First-principles data

Crystal	Symmetry	System	Functional	Driving force to decompose in water at pH 7 and 1.23 V [eV per atom]	Share of its atoms other than O and H that dissolve or leave as gas at pH 7 and 1.23 V [%]	Volume of the solids with oxygen that it turns into at pH 7 and 1.23 V, over its own
monoclinic Ba₅SrMg₂Si₄O₁₆	C2	pH: 7	a Pourbaix diagram (r²SCAN, with tabulated energies of ions and oxides)	0.28	100	0.0
hexagonal Ti₅AlSb₃	P6₃/mcm	pH: 7	a Pourbaix diagram (r²SCAN, with tabulated energies of ions and oxides)	7.06	22	1.3